DFT results

Experimentally, LaTe (Fm-3m) has a volume of 32.91 Å³/atom (diffraction). Within PBEsol, NaCl-type LaTe is found to have a V/N of 33 A^3/atom.
monoclinic RuPdNi₂Ge₄ (Pm) ((100)-plane biaxial strain: +1.5%) was studied in PBE, where its V/N equals 15 A^3/atom.
Experiment gives RuTi (Pm-3m) a volume of 14.47 Å³/atom (diffraction). B2 RuTi was studied in optB88-vdW, where its V/N equals 15 A^3/atom.
trigonal Hg₂AsBr (P3m1) was studied in PET-MAD-S 1.6 (machine-learned potential), where its V/N equals 32 A^3/atom.
Within LDA, rhombohedral ordered Ga₀.₅Al₀.₅N (R3̄m) is found to have a V/N of 9 A^3/atom.
When TaC (Fm-3m) is measured, the volume is 11.04 Å³/atom (diffraction). Within PBEsol, rock-salt TaC is found to have a V/N of 11 A^3/atom.
In the lab, SiO2 (Fd-3m) shows a volume of 15.04 Å³/atom (diffraction). high cristobalite (SiO₂) was studied in Vashishta (force field), where its V/N equals 17 A^3/atom.
WMoS2Se2 (Cm) was studied in PET-MAD-S 1.6+D3(BJ) (machine-learned potential), where its V/N equals 19 A^3/atom.
Within SevenNet-l3i5+D3(BJ) (machine-learned potential), HgZnS2 (P3m1) is found to have a V/N of 23 A^3/atom.
hexagonal Ti₂PBr (P6̄m2) ((0001)-plane biaxial strain: +2%) was studied in PBE, where its V/N equals 18 A^3/atom.
Within PBEsol, trigonal In₂BP₃ (P3m1) is found to have a V/N of 21 A^3/atom.
hexagonal CuSc₂PbO₆ (P6̄m2) was studied in MACE-MPA-0 (machine-learned potential), where its V/N equals 13 A^3/atom.
C3Si (P-4m2) was studied in GFN1-xTB (tight binding), where its V/N equals 8 A^3/atom.
Within PBE, Ba3CaMn4O12 (P-3m1) (remark: not the ground state) is found to have a V/N of 13 A^3/atom.
TaNbSe5 (I4mm) was studied in revPBE, where its V/N equals 41 A^3/atom.
Within SevenNet-l3i5 (machine-learned potential), monoclinic In₃GaAlP₅ (Cm) is found to have a V/N of 24 A^3/atom.
monoclinic ordered Ga₀.₇₅Al₀.₂₅N (Pm) ((001)-plane biaxial strain: -1%) was studied in PET-OMAD-S (machine-learned potential), where its V/N equals 11 A^3/atom.
Within PBEsol, tetragonal Mg₃PdNi₈ (P4̄m2) is found to have a V/N of 12 A^3/atom.
tetragonal LiLaZn₄Ge₄ (P4mm) was studied in PBEsol, where its V/N equals 19 A^3/atom.
monoclinic ZrTaSi₄ (C2/m) was studied in PBEsol, where its V/N equals 15 A^3/atom.
Within optB88-vdW, monoclinic Ta₅MoC₆ (C2/m) is found to have a V/N of 11 A^3/atom.
Within PBE+D3, orthorhombic Na₂S₃ (Cmc2₁) is found to have a V/N of 21 A^3/atom.
Within r²SCAN, orthorhombic WMoIrCoCu₄ (Amm2) ((001)-plane biaxial strain: +0.5%) is found to have a V/N of 13 A^3/atom.
orthorhombic B₄NP₂As (Amm2) (pressurized to 8 GPa) was studied in PBEsol, where its V/N equals 10 A^3/atom.